Computed values

[r²SCAN] tetragonal Hf2 Nb7 Tc1 V2 [P4/mmm]: magnetic moment per atom = 0.00 Bohr magnetons per atom
[r2SCAN+U] spinel magnesium cobaltite: theoretical density = 5.18 g/cc, energy relative to competing phases = -17 meV/atom
[r²SCAN] hexagonal H1 Sc1 Te1 [P-6m2]: computed band gap = 0.83 eV
[r2SCAN+U] tetragonal Mg1 Ni1 O2 [P4/mmm]: average sound velocity vm = 5.41 km s⁻¹, highest acoustic velocity v_max over all propagation directions = 8.34 km s⁻¹, minimum acoustic velocity v_min over all propagation directions = 4.82 km s⁻¹, characteristic acoustic impedance of the polycrystalline material = 42.9 MRayl, amorphous limit of the lattice thermal conductivity at 300 K from the Cahill model = 1.62 W m-1 K-1
[r2SCAN+U] hexagonal Al2 Au1 Cu1 O4 [P-6m2]: bulk modulus B0 = 191 GPa
[GGA-PBEsol] Pd2AgSi3Sb2P6 [I-42m], (312) surface: surface energy σ = 0.92 J/m^2
[r²SCAN] BaPd3Sb4 [Cmcm], (110) surface: work function Φ = 3.90 eV
[r²SCAN] rhombohedral Mo3 Ti4 [R-3]: enthalpy of formation = -0.08 eV atom⁻¹
[r²SCAN] RbK3Hg4Sb4Te10Se2 [P1]: volume per atom = 35.8 Å3/atom
[Boltzmann equation in the hybrid HSE06] rhombohedral B1 Br1 Eu2 N2 [R-3m]: wave-like tunneling fraction of κL at 300 K from the Boltzmann transport equation with HSE06 = 2.05 %, mean relative phonon linewidth at 300 K (BTE, HSE06) = 1.73 %
[PBE0 with 33% exact exchange] triclinic Ba7 C6 Ca1 N20 O15 Si12 Sr1 [P1], share: 33: energy gap Eg from PBE0 with a mixing parameter of 33% = 6.48 eV
[r2SCAN+U] trigonal Cu2 Ga1 O4 Rh1 [P-3m1]: theoretical density = 6.66 g/cc, energy relative to competing phases = 7 meV/atom
[ensemble Monte Carlo (on r2SCAN's valleys corrected by HSE06)] tetragonal Al1 Cd2 Cu1 Te4 [I-42m], bands: hse06, direction: fastest, kelvin: 300, field: 100, length: 50: peak electron drift velocity = 1.44 10⁷ cm/s, field strength at which the electron drift velocity rises to 90% of its maximum = 10 kV/cm, field strength at which the electron drift velocity vd peaks = 14 kV/cm, (v_peak − vd(2E_peak))/v_peak for electrons = 29 %, drift velocity of electrons in an electric field of 100 kV/cm = 0.60 10⁷ cm/s, ensemble-averaged electron energy at a field strength of 100 kV/cm = 0.750 eV
[r²SCAN] Ba2Pd [P42/mnm]: computed band gap = 0.00 eV
[optB86b-vdW] monoclinic germanium selenide [C2/m]: volume per atom = 23.8 Å3/atom [experiment: GeSe (Pnma): volume 22.57 Å³/atom (diffraction)]
[phonons alone in PBEsol, with the spins held in order, at 300 K] tetragonal vanadium dioxide [P4_2nm]: electron-phonon resistivity ρe-ph at T = 300 K = 136.01 μΩ cm, electronic mean free path ℓ (300 K, phonon scattering only) = 1.6 nm
[r²SCAN] tetragonal Ir1 O6 Rb1 Ta1 [P4_122], (110) surface: surface energy σ = 0.85 J/m^2
[r2SCAN+rVV10] hexagonal As3 Ba2 In2 Pt1 [P-6m2], (11-20) surface: surface energy σ = 0.86 J/m^2
[r²SCAN] orthorhombic Ni1 Zn2 [Pnma]: percentage of the positive CTE contribution offset by negative-Grüneisen modes at 300 K (r2SCAN) = 0.00 %, r2SCAN full-QHA average linear CTE at 300 K = 18.2 10⁻⁶/K
[r²SCAN] trigonal Cu1 O4 Sc1 Zn2 [P-3m1]: theoretical density = 5.14 g/cc, energy relative to competing phases = 10 meV/atom, E_coh per atom = 4.89 eV atom⁻¹
[r²SCAN] hexagonal Cu5 Si3 [P6_3/mcm], (20-21) surface: surface energy σ = 0.41 J/m^2
[r²SCAN] monoclinic Re1 Si12 Ti3 W2 [P2]: bulk modulus B0 = 193 GPa
[r²SCAN] CaZn10In [I41/amd], (210) surface: work function Φ = 4.08 eV
[r2SCAN+U] rhombohedral Ba3 Cu26 O16 [R32], temperature: 300: lattice thermal conductivity along the c axis at 300 K (BTE, r2SCAN+U) = 0.75 W m-1 K-1